TaAlBa2O6 [P4/mmm]
functional: r²SCAN
GH: 117.5 GPa
Young's modulus E in the Hill approximation: 288.0 GPa
C11: 342.1 GPa
C12: 110.9 GPa
C13: 110.8 GPa

AgIn3P2Se2 [P-4m2]
functional: HSE06
calculated minimum direct band gap: 0.946 eV

Pb2HfGeN4 [Cm]
functional: CAM-B3LYP
calculated minimum direct band gap: 5.984 eV

HfPtNiZn [F-43m]
functional: HSE06
calculated Eg: 0.0 eV

Si4CGe3 [P3m1]
functional: GFN1-xTB (tight binding)
average volume per atom: 20 A^3/atom

MgCdPd3Si [R3m], -0.8% uniaxial strain along [1-100]
functional: r²SCAN
remark: without LO-TO splitting
highest Γ-point phonon frequency: 354 cm⁻¹

TaHf3CN3 [Immm]
functional: LDA (VWN)
density of states within about 0.2 eV of the Fermi energy: 0.286 states/eV per atom

Ta2SrBa3O9 [P-3m1]
functional: LDA
remark: doubtful: it includes the strain energy of another functional's geometry
E_f: -3.3 eV/atom

Tl3Ga3S3Te2Se [P31m]
functional: LDA
average volume per atom: 26 A^3/atom

Hg3Sb2AsP3 [P31m]
functional: r²SCAN+rVV10+SOC
average volume per atom: 26 A^3/atom

AuPSe4 [P-1]
functional: r²SCAN+rVV10+SOC
hole eff. mass (directional harmonic avg.): 1.502 m_e

GaPdRhMg [F-43m]
functional: PET-OMAD-S (machine-learned potential)
remark: without LO-TO splitting
highest Γ-point phonon frequency: 309 cm⁻¹

ordered Cd0.25Zn0.75Se0.5S0.25Te0.25 [Cm]
functional: Stillinger-Weber (force field)
bulk modulus: 73 GPa

TlPF6 [R-3m], +0.8% biaxial strain in the (0001) plane
functional: LDA
average volume per atom: 13 A^3/atom
measured: unstrained TlPF6 (Pa-3): volume 15.64 Å³/atom (diffraction)

RbSc2Cl7 [Cmmm], +3% biaxial strain in the (001) plane
functional: DD-PBE0
calculated minimum direct band gap: 5.041 eV

ZnHgS2 [Pmn21], +0.75% biaxial strain in the (001) plane
functional: Stillinger-Weber (force field)
average volume per atom: 25 A^3/atom